Simulation summary

Compound  Symmetry  Case  experimental value  Method  Remark  Result
Sr-doped polar orthorhombic HfO2 (Pca2₁) with Sr on 3.12% of cation sites and charge-compensating vacancies on 1.56% of O sites  -  (111) film, -2% biaxial strain, one Hf31SrO63 SQS  -  DFT-PBEsol  not checked against measurements  lattice constant a 5.195 Å; lattice constant b 4.988 Å; lattice constant c 5.033 Å
tetragonal Os2Al3  I4/mmm  -  a = 3.106, c = 14.184 Å  DFT-PBEsol  -  lattice constant a 3.101 Å; lattice constant c 14.1615 Å
polar orthorhombic (Pca21) HfO2 with Ca on 9.38% of the cation sites and compensating vacancies on 4.69% of the O sites  -  stress-free, one quasi-random Hf29Ca3O61 cell  -  r2SCAN+rVV10  not checked against measurements; the polar phase is strongly distorted; a more distorted form of the stress-free polar phase is lower  lattice constant a 5.195 Å; lattice constant b 5.059 Å; lattice constant c 5.100 Å
wurtzite AlN co-doped with Mg (16.7% of cation sites) and Zr (16.7% of cation sites)  -  (0001) film, -1% biaxial strain, one Al32Mg8Zr8N48 SQS  -  r2SCAN+rVV10  not checked against measurements  lattice constant a 3.211 Å; lattice constant c 5.089 Å
layered hexagonal AlN (layers constrained to be planar) doped with 12.5% Zn on the cation sublattice and charge-compensated by 4.17% vacancies on the N sublattice  -  0 GPa, Al42Zn6N46 quasirandom supercell, single configuration  -  r2SCAN+rVV10  not checked against measurements  lattice constant a 3.317 Å; lattice constant c 4.165 Å
polar orthorhombic Hf0.75Zr0.25O2 (space group Pca2₁)  -  0 GPa, Hf24Zr8O64 quasirandom supercell, single configuration  -  r2SCAN+rVV10  -  lattice constant a 5.241 Å; lattice constant b 5.029 Å; lattice constant c 5.053 Å
zinc blende AlN with Mg on 4.17% of the cation sites and Sn on 4.17% of the cation sites  -  stress-free, one quasi-random Al44Mg2Sn2N48 cell  -  DFT-PBEsol  not checked against measurements  lattice constant a 4.412 Å
wurtzite-structure GaN with 33.3% of its cation sites occupied by Lu  -  (0001) film, -3% biaxial strain, one Ga32Lu16N48 SQS  -  DFT-r2SCAN  not checked against measurements  lattice constant a 3.264 Å; lattice constant c 5.438 Å
cubic MgCu4In  F-43m  -  a = 7.059 Å (X-ray diffraction)  RPBE  -  lattice constant a 7.1672 Å
anatase-type TiO2 with Ti-site co-doping by 2 Y and 1 W per 8 formula units  -  most stable configuration found, fully relaxed cell, P1 symmetry, ideal anatase axes with a ≤ b  -  DFT-PBEsol  not checked against measurements; the anatase cell is partly reconstructed  lattice constant a 3.720 Å; lattice constant b 3.836 Å; lattice constant c 10.593 Å; volume per formula unit 37.12 Å³; largest deviation of a cell angle from 90° 10.4 degrees
Y-doped polar orthorhombic Hf0.5Zr0.5O2 (Pca2₁) with Y on 6.25% of cation sites and charge-compensating vacancies on 1.56% of O sites  -  (001) film, +2% biaxial strain, one Hf15Zr15Y2O63 SQS  -  DFT-r2SCAN  not checked against measurements  lattice constant a 5.384 Å; lattice constant b 5.168 Å; lattice constant c 5.050 Å
rocksalt-structured AlN with substitutional La at a cation fraction of 8.33%  -  0 GPa, Al44La4N48 quasirandom supercell, single configuration  -  DFT-PBEsol  not checked against measurements  lattice constant a 4.213 Å
rutile-phase TiO2  -  (100) film at -1% biaxial strain, space group Pnnm, the ideal rutile cell's axes  -  r2SCAN+rVV10  not checked against measurements  lattice constant a 4.642 Å; lattice constant b 4.538 Å; lattice constant c 2.921 Å; volume per formula unit 30.77 Å³
scandium-doped GaN, hexagonal BN-like polymorph with planarity enforced, 8.33% cation-site doping  -  in-plane lattice fixed to that of wurtzite (0001) at +2% biaxial strain, one Ga44Sc4N48 special quasirandom structure  -  DFT-PBEsol  not checked against measurements  lattice constant a 3.274 Å; lattice constant c 4.830 Å
anatase TiO2 with 1 Mg for Ti and 1 O vacancy in 8 formula units  -  lowest arrangement found, stress-free, space group Cm, the ideal anatase cell's axes a ≤ b  -  DFT-PBEsol  not checked against measurements; the anatase cell is probably only metastable  lattice constant a 3.729 Å; lattice constant b 3.878 Å; lattice constant c 9.826 Å; volume per formula unit 35.51 Å³; largest deviation of a cell angle from 90° 1.6 degrees
layer-ordered wurtzite AlN with Sc on 50% of cation sites, all in every second (0001) cation layer  -  unstrained Al24Sc24N48 supercell  -  DFT-HSE06  -  lattice constant a 3.324 Å; lattice constant c 5.142 Å
niobium tin carbide MAX phase  -  -  a = 3.241, c = 13.802 Å (211 MAX phase)  DFT-r2SCAN  -  lattice constant a 3.265 Å; lattice constant c 13.784 Å
layered hexagonal Zn0.67Mg0.33O with Sn donors on 2.08% of the cation sublattice and compensating metal-site vacancies on 2.08% of it, flat layers imposed  -  0 GPa, Zn30Mg16SnO48 quasirandom supercell, single configuration  -  DFT-r2SCAN  not checked against measurements  lattice constant a 3.447 Å; lattice constant c 4.382 Å
Lu-doped zinc-blende Al0.75Sc0.25N (12.5% of cations replaced)  -  0 GPa, Al30Sc12Lu6N48 quasirandom supercell, single configuration  -  DFT-PBEsol  not checked against measurements  lattice constant a 4.579 Å
wurtzite Al0.67Sc0.33N co-doped with Ca (8.33% of cation sites) and Hf (8.33% of cation sites)  -  0 GPa, Al24Sc16Hf4Ca4N48 quasirandom supercell, single configuration  -  DFT-PBEsol  not checked against measurements  lattice constant a 3.404 Å; lattice constant c 4.879 Å
wurtzite-structure GaN with 33.3% of its cation sites occupied by In  -  (0001) film, -3% biaxial strain, one Ga32In16N48 SQS  -  DFT-PBEsol  not checked against measurements  lattice constant a 3.200 Å; lattice constant c 5.456 Å
indium-doped Ga0.75Sc0.25N, hexagonal BN-like polymorph with planarity enforced, 16.7% cation-site doping  -  0 GPa, Ga28Sc12In8N48 quasirandom supercell, single configuration  -  DFT-PBEsol  not checked against measurements  lattice constant a 3.483 Å; lattice constant c 4.635 Å
wurtzite AlN co-doped with Mg (16.7% of cation sites) and Zr (16.7% of cation sites)  -  0 GPa, Al32Mg8Zr8N48 quasirandom supercell, single configuration  -  r2SCAN+rVV10  not checked against measurements  lattice constant a 3.243 Å; lattice constant c 5.039 Å
rock salt AlN with Sc on 33.3% of the cation sites  -  stress-free, one quasi-random Al32Sc16N48 cell  -  DFT (LDA)  -  lattice constant a 4.176 Å
Ce-alloyed polar Pca2₁ ZrO2 with Ce on 12.5% of cation sites  -  (111) film, -2% biaxial strain, one Zr28Ce4O64 SQS  -  DFT-PBEsol  not checked against measurements  lattice constant a 5.238 Å; lattice constant b 5.074 Å; lattice constant c 5.112 Å
polar Pca2₁ phase of HfO2 with 12.5 cat.% Y and 12.5 cat.% Nb  -  0 GPa, Hf24Y4Nb4O64 quasirandom supercell, single configuration  -  DFT-r2SCAN  not checked against measurements  lattice constant a 5.271 Å; lattice constant b 5.054 Å; lattice constant c 5.087 Å
24-formula-unit anatase TiO2 cell containing 2 In_Ti and 1 oxygen vacancy (V_O)  -  most stable arrangement identified, unstressed, Pmm2 (No. 25), ideal anatase frame with a ≤ b  -  DFT-PBEsol  not checked against measurements  lattice constant a 3.766 Å; lattice constant b 3.792 Å; lattice constant c 9.785 Å; volume per formula unit 34.94 Å³
ZrNiP2  P4/nmm  -  -  DFT-r2SCAN  -  lattice constant a 3.596 Å; lattice constant c 8.950 Å
perovskite SrTiO3 with 4 Ca for Sr in 8 formula units  -  one quasi-random cell, (001) film at +2% biaxial strain, space group Pm, pseudocubic axes a ≤ b  -  DFT-PBEsol  not checked against measurements; for one orientation of the dopants  lattice constant a 3.940 Å; lattice constant b 3.940 Å; lattice constant c 3.788 Å; volume per formula unit 58.82 Å³
layered hexagonal (held flat) Al0.75Sc0.25N with Ca on 12.5% of the cation sites and compensating vacancies on 4.17% of the N sites  -  stress-free, one quasi-random Al30Sc12Ca6N46 cell  -  r2SCAN+rVV10  not checked against measurements; an electronic state is unsure  lattice constant a 3.486 Å; lattice constant c 4.324 Å
TiO2 in the rutile structure with Nd on 1 of the Ti sites and F on 1 of the O sites in 8 formula units  -  stress-free P1 cell, most stable atomic arrangement found, axes from the ideal rutile unit cell (a ≤ b)  -  DFT-PBEsol  not checked against measurements; the rutile cell is partly reconstructed  lattice constant a 4.920 Å; lattice constant b 4.959 Å; lattice constant c 2.959 Å; volume per formula unit 35.61 Å³; largest deviation of a cell angle from 90° 9.4 degrees
anatase TiO2 with 1 Mg for Ti and 1 O vacancy in 12 formula units  -  lowest arrangement found, stress-free, space group P1, the ideal anatase cell's axes a ≤ b  -  DFT-PBEsol  not checked against measurements  lattice constant a 3.737 Å; lattice constant b 3.822 Å; lattice constant c 9.755 Å; volume per formula unit 34.82 Å³; largest deviation of a cell angle from 90° 0.5 degrees